K₃Au₃Bi₂ [R3̄m] was studied in DFT-HSE06, where its theoretical band gap equals 1.2 eV.
Si₂H₆BrCl [P1̄] was studied in r2SCAN+D4, where its theoretical band gap equals 5.6 eV.
CuGaSi₂P₄ [I4̄2m] was studied in HSE06+D3, where its theoretical band gap equals 1.2 eV.
KBiSe₂ [R3̄m] was studied in DFT-HSE06, where its theoretical band gap equals 1.7 eV. In the lab, it shows an optical gap of 1.09 eV (at room temperature, by diffuse reflectance, on a powder).
Within r2SCAN+D4, AsTeO₄F [P4/n] is found to have a theoretical band gap of 4.0 eV.
Os2SbS3 [C2/m] was studied in DFT-r2SCAN, where its theoretical band gap equals 0.0 eV.
Within DD-RSH-CAM, (NH₄)₂S₄ [C2] is found to have a theoretical band gap of 4.5 eV.
LaAsOSe₂ [P2₁/m] was studied in GW (G0W0@r2SCAN), where its theoretical band gap equals 0.6 eV.